Task: estimate the DFT-r2SCAN result for NiCo2RuSi8 (R3m).
Answer: volume 13 A^3/atom

Q: What does SevenNet-0 (machine-learned potential) give for Ni2IrSi6 (P-3m1)?
A: The volume is 14 A^3/atom.

Q: What does DFT-PBE give for hexagonal LuSi2?
A: The volume is 18 A^3/atom.
In experiments on LuSi2 (P6/mmm), the volume is 16.31 Å³/atom (diffraction).

Task: estimate the r²SCAN+D3(BJ) result for ScB2N3 (R32).
Answer: volume 11 A^3/atom